r2SCAN+U run on Y3AlO (space group Pm-3m) finished: cell volume per atom = 21.0 Å3/atom
DFT (r2SCAN) run on Mn12Os17 (space group I-43m) finished: cell volume per atom = 13.4 Å3/atom
r2SCAN+U run on Y3MoO6 (space group R-3) finished: cell volume per atom = 14.2 Å3/atom
hybrid DFT (HSE06) run on Br4Cu2Mg (space group I-42m, No. 121) finished: cell volume per atom = 27.4 Å3/atom
DFT (r2SCAN) run on Mg2SnZr (space group P4/mmm, No. 123) finished: cell volume per atom = 21.2 Å3/atom
DFT (r2SCAN) run on CuF6Pt (space group P-1, No. 2) finished: cell volume per atom = 12.1 Å3/atom; vs measured: volume = 12.28 Å³/atom (diffraction)
r2SCAN+rVV10 run on AlBa2NdO5 (space group P21, No. 4) finished: cell volume per atom = 16.5 Å3/atom
vdW-DF3-opt2 run on 1T-S2Ti finished: cell volume per atom = 18.6 Å3/atom; vs measured: volume = 18.96 Å³/atom (diffraction)